First-principles data

crystal & symmetry & system & experimental value & theory & remark & result \\
\hline
GeSc2S4 & - & sheet & - & PET-OMAD-S (machine-learned potential) & - & mean in-plane stiffness (2D Young's modulus) 117.8 N/m \\
tungsten sulfoselenide & - & 2D form, uniaxial Δa/a0 = +1.5%, with a the shortest lattice vector & - & GFN1-xTB (tight binding) & - & average electron effective mass 0.42 m_0 \\
dichromium triselenide & #148 & under uniaxial strain of +2.25% in the [0001] direction & - & SCAN & - & total magnetic moment per atom 0.00 μB per atom \\
Ni3Sn2Bi2 & #8 & at a pressure of 9 GPa & - & r2SCAN & - & calculated band-gap energy 0.00 eV \\
Li2PbNP & P4/mmm & - & - & PET-OMAD-S (machine-learned potential) & - & Hill-averaged shear modulus GH 31.06 GPa; E_VRH 80.23 GPa; elastic stiffness coefficient c11 112.8 GPa; elastic stiffness coefficient c12 51.87 GPa; elastic stiffness coefficient c13 26.90 GPa; elastic stiffness coefficient c33 139.8 GPa \\
B3 beryllium telluride & - & - & - & GFN1-xTB (tight binding) & - & volume 21.4 Å3/atom \\
PtBi2 & P31m & - & - & SevenNet-0 (machine-learned potential) & - & ΔHf -0.24 eV per atom \\
W2MoReTe8 & Pm & +0.8% uniaxial strain along [100] & - & PBE & - & average DOS within approximately ±0.4 eV of the Fermi level 0.361 states/eV per atom \\
MgCdSn2O4 & P4mm & - & - & rev-vdW-DF2 & - & cell parameter a 3.916 Å; c lattice constant 9.214 Å; density 5.148 g/cc; mean nearest-neighbor separation 2.145 Å \\
ordered Sn0.125Si0.875 & #156 & (0001) plane strained biaxially by -1% & - & r2SCAN & - & ε⊥ (normal to the (0001) plane) 0.362 % \\
ordered In0.25Ga0.75As & #9 & - & - & HSE06 & doubtful: it includes the strain energy of another functional's geometry & relative energy taking the Cm atomic ordering with 42% unlike-species pairs as zero -2.787 meV/atom \\
matlockite-type BaFBr & #129 & - & volume 25.20 Å³/atom (diffraction) & PET-MAD-S 1.6 (machine-learned potential) & - & volume 25.5 Å3/atom \\
KLaTi2O6 & Amm2 & +3.6% shear strain between [001] and [100] & - & HSE06 & - & calculated band-gap energy 3.55 eV \\
ordered In0.8Al0.2Sb & #160 & - & - & LDA & - & volume 32.9 Å3/atom \\
Mg2ZnO3 & Immm & -2% biaxial strain in the (010) plane & - & revPBE & - & strain energy 8.049 meV/atom; half-trace of the in-plane stress tensor (compression negative) -6.587 GPa \\
ordered PbGe0.5Si0.5O4 & #35 & (010) plane strained biaxially by +1.5% & - & HSE06 & - & calculated direct band gap 0.944 eV \\